Simulation summary

At the MACE-MPA-0 (machine-learned potential) level, Pd10Au2In3Bi in Pmmm shows a volume per atom of 17 Å3/atom.
At the PET-MAD-S 1.6 (machine-learned potential) level, lead hafnate in Ima2 shows a volume per atom of 15 Å3/atom. Experiment gives PbHfO3 (Pbam) a volume of 13.97 Å³/atom (diffraction).
At the r²SCAN+rVV10 level, TiMoSe2Te2 in P3m1 (+0.8% biaxial strain in the (0001) plane) shows a volume per atom of 24 Å3/atom.
According to r²SCAN+D3(BJ), ordered Na0.5Li0.5TaO3 in R3 (R3 order with 100% unlike pairs) has a volume per atom of 11 Å3/atom.
At the PBEsol level, SrZrSbAsO8 in Cm shows a volume per atom of 16 Å3/atom.
According to MACE-MPA-0 (machine-learned potential), CeRuSbO in P4/nmm has a volume per atom of 19 Å3/atom.
At the rev-vdW-DF2 level, Zr2PtS6 in P-31m shows a volume per atom of 22 Å3/atom.
According to PBEsol, NaCaLuH6 (sodium calcium lutetium hydride) in P-6 has a volume per atom of 11 Å3/atom.
According to r²SCAN, PbMgSeTe in P4mm has a volume per atom of 29 Å3/atom.
At the r²SCAN+D3(BJ) level, xenon in Im-3m shows a volume per atom of 63 Å3/atom.
At the optPBE-vdW level, WOBr4 in I4 shows a volume per atom of 28 Å3/atom.
According to r²SCAN, ordered Sn0.5Ge0.5C5 in P3m1 has a volume per atom of 9 Å3/atom.
At the HSE06+D3 level, ordered GaSe0.75S0.25 in P63mc shows a volume per atom of 24 Å3/atom.
At the LAK level, PbSiP2 in I-42d shows a volume per atom of 24 Å3/atom.
At the PET-OMat-S (machine-learned potential) level, AuNiF6 in R-3 shows a volume per atom of 13 Å3/atom.
According to PBEsol, ordered Mg0.125Zn0.875Te in I-42m has a volume per atom of 29 Å3/atom.
At the PBEsol level, Sr3B2O6 in R-3c shows a volume per atom of 13 Å3/atom. When Sr3B2O6 (R-3c) is measured, the volume is 13.48 Å³/atom (diffraction).
According to MACE-MPA-0 (machine-learned potential), TaPt6Sb in P4/mmm has a volume per atom of 17 Å3/atom.
At the r²SCAN+D4 level, C2N4O4Se3 in C2/c shows a volume per atom of 16 Å3/atom.
According to mBEEF, MoAlO2 (molybdenum aluminum oxide) in R-3m (at 8 GPa) has a volume per atom of 11 Å3/atom.
At the r²SCAN+D4 level, CO2-III in Cmce (at 1 GPa) shows a volume per atom of 13 Å3/atom. Experiment gives CO2 (Pa-3) at ambient pressure a volume of 14.82 Å³/atom (150 K, diffraction).
According to LAK, ordered In0.75Al0.25P0.5Sb0.5 in P3m1 (+0.5% biaxial strain in the (10-10) plane) has a volume per atom of 30 Å3/atom.
At the PBEsol level, intermetallic MoFeGa in Imm2 (spins up-up-down) shows a volume per atom of 13 Å3/atom.
At the CHGNet 0.3.0 (machine-learned potential) level, Fe6Si3N2 in R-3m (at 6 GPa) shows a volume per atom of 11 Å3/atom.
According to MS2, Mg3CrO6 (magnesium chromium oxide) in R3 has a volume per atom of 10 Å3/atom.
According to GFN1-xTB (tight binding), 2H-germanium carbide has a volume per atom of 12 Å3/atom.
According to EAM (force field), intermetallic MoAu3 in Pmmn has a volume per atom of 17 Å3/atom.
According to MACE-MPA-0 (machine-learned potential), intermetallic TiRh3 in Pm-3m has a volume per atom of 14 Å3/atom. Experimentally, TiRh3 (Pm-3m) has a volume of 13.96 Å³/atom (diffraction).
At the BLYP level, Nb3W2 in I4/mmm shows a volume per atom of 18 Å3/atom.
At the PBEsol level, Mg2Zn4S5Te in P3 shows a volume per atom of 22 Å3/atom.
At the r²SCAN level, SrCaBeP2 (strontium calcium beryllium phosphide) in Cmc21 shows a volume per atom of 22 Å3/atom.
According to r²SCAN, intermetallic TaMo7 in Immm has a volume per atom of 16 Å3/atom.